At the PBEsol level, monoclinic TaSbO5 (space group #6) (ε_biax = -1.5% in the (001) plane) shows an average volume per atom of 13.5 Å³/atom.

At the PBE+D3(BJ) level, trigonal PtS2 (space group #164) shows an average volume per atom of 17.2 Å³/atom. In experiments on PtS2 (P-3m1), the volume is 18.26 Å³/atom (diffraction).

According to PBEsol, rhombohedral CoNiSi4 (space group #166) has an average volume per atom of 12.6 Å³/atom.

At the PBEsol level, monoclinic In4BAs2Sb3 (space group #8) shows an average volume per atom of 28.2 Å³/atom.

According to PBEsol, orthorhombic ordered Si1.5Ge0.5C (space group #25) (remark: doubtful: the k-mesh, or the interpolation on it, may be too coarse) has an average volume per atom of 13.1 Å³/atom.

At the PBEsol level, orthorhombic MnVP2 (space group #31) (-2% strain applied along the [100] axis) shows an average volume per atom of 11.9 Å³/atom.

According to PET-OMat-S (machine-learned potential), monoclinic InGaS3 (space group #12) (ε_biax = -2% in the (100) plane) has an average volume per atom of 23.3 Å³/atom.

According to vdW-DF2, CaF2-type CoSi2 (ε_biax = +0.8% in the (001) plane) has an average volume per atom of 13.8 Å³/atom. As measured, unstrained CoSi2 (Fm-3m) has a volume of 12.87 Å³/atom (diffraction).

According to BLYP+D3(BJ), tetragonal KLaSn2O6 (space group #123) (ε_biax = +0.5% in the (110) plane) has an average volume per atom of 14.1 Å³/atom.

At the PBE level, orthorhombic Ga3P2Sb (space group #44) shows an average volume per atom of 23.6 Å³/atom.

At the PBE level, monoclinic YLuSi2O7 (space group #5) (+2% strain applied along the [001] axis) shows an average volume per atom of 13.2 Å³/atom.

At the PET-OMAD-S (machine-learned potential) level, rhombohedral Sn2C3Si3 (space group #160) shows an average volume per atom of 15.3 Å³/atom.

According to PET-OMat-S (machine-learned potential), monoclinic Ag3Cu3Sn2 (space group #6) has an average volume per atom of 17.1 Å³/atom.

According to LDA, antifluorite K2S has an average volume per atom of 30.7 Å³/atom. In experiments on K2S (Fm-3m), the volume is 33.65 Å³/atom (diffraction).

At the PBE level, hexagonal Mg2LaMn9 (space group #194) shows an average volume per atom of 15.1 Å³/atom.

According to MACE-MPA-0 (machine-learned potential), rhombohedral TaSiC2 (space group #160) has an average volume per atom of 12.4 Å³/atom.

According to MACE-MPA-0 (machine-learned potential), orthorhombic GaTa (space group #65) (+3% strain applied along the [010] axis) has an average volume per atom of 16.9 Å³/atom.

According to r2SCAN, tetragonal ordered Mg0.2Zn0.8O (space group #119) (-0.75% strain applied along the [001] axis) has an average volume per atom of 11.8 Å³/atom.

According to PET-OMat-S (machine-learned potential), trigonal ScAlP2 (space group #156) has an average volume per atom of 23.5 Å³/atom.

At the LDA level, orthorhombic AgTlTe (space group #62) shows an average volume per atom of 26.4 Å³/atom. When it is measured, the volume is 27.44 Å³/atom (diffraction).

At the PET-OMat-S (machine-learned potential) level, cubic La3AlB (space group #221) shows an average volume per atom of 29.5 Å³/atom.

At the vdW-DF-cx level, moissanite-6H (SiC) (initial symmetry P63mc, configuration 2) shows an average volume per atom of 10.6 Å³/atom. Experimentally, SiC (P63mc) has a volume of 10.36 Å³/atom (6-layer polytype, diffraction).

At the SevenNet-l3i5 (machine-learned potential) level, rhombohedral AgInAsI (space group #160) (ε_biax = -4.5% in the (11-20) plane) shows an average volume per atom of 31.2 Å³/atom.

At the PBE level, orthorhombic LuMnGe2 (space group #65) shows an average volume per atom of 16.9 Å³/atom.

According to PBE+D3(BJ), hexagonal TaVS4 (space group #187) has an average volume per atom of 17.8 Å³/atom.

According to vdW-DF-cx, NiNbS4 (space group P-6m2) has an average volume per atom of 17.7 Å³/atom.

According to PET-OMat-S (machine-learned potential), B2 GdMg (space group Pm-3m) has an average volume per atom of 28.2 Å³/atom. In experiments on it, the volume is 27.96 Å³/atom (diffraction).

At the PBE level, tetragonal YScN2 (space group #123) shows an average volume per atom of 13.2 Å³/atom.

According to rev-vdW-DF2, B1 InN has an average volume per atom of 12.8 Å³/atom. Measurements on InN (P63mc) find a volume of 15.39 Å³/atom (diffraction).

According to MACE-MPA-0 (machine-learned potential), orthorhombic GeZr2O6 (space group #21) has an average volume per atom of 23.1 Å³/atom.

At the r2SCAN level, orthorhombic InCu3O2 (space group #51) (at 8 gigapascals) shows an average volume per atom of 13.0 Å³/atom.

At the PET-OMat-S (machine-learned potential) level, rhombohedral CrNbCN (space group #160) shows an average volume per atom of 10.1 Å³/atom.